Calculated properties

- In3Ga2P5 (I-4m2), +1.2% uniaxial strain along [100]: LDA calculated minimum direct energy gap 0.898 eV
- cubic perovskite BiAlO3, initially R-3m: GGA-PBEsol calculated minimum direct energy gap 1.907 eV
- ordered Mg0.5Zn0.5O (P3m1, No. 156), external pressure of 5 GPa: GGA-PBE calculated minimum direct energy gap 1.932 eV [experimental value: Mg0.5Zn0.5O (alloy, P63mc): band gap = 4.5 eV (film)]
- In3AlGa2As6 (P31m): vdW-DF-cx (remark: doubtful: the gap is so narrow that the bands may be crossed or inverted) calculated minimum direct energy gap 0.070 eV
- InGaO3 (R-3, No. 148): GW (G0W0 from PBE) calculated minimum direct energy gap 2.965 eV [experimental value: InGaO3 (β-Ga2O3 type, C2/m): band gap = 3.3 eV (approximate)]
- Ba2YNbO6 (Fm-3m), +0.75% uniaxial strain along [111]: GGA-PBE calculated minimum direct energy gap 2.993 eV [experimental value: unstrained Ba2YNbO6 (Fm-3m): band gap = 3.8 eV (powder, diffuse reflectance)]
- Ge4S2SeTe (Pm): r²SCAN calculated minimum direct energy gap 0.888 eV
- ordered TiSe0.25S1.75, two-dimensional crystal, uniaxial strain of +0.75% parallel to the shortest primitive vector: r²SCAN (remark: doubtful: the gap is so narrow that the bands may be crossed or inverted) calculated minimum direct energy gap 0.093 eV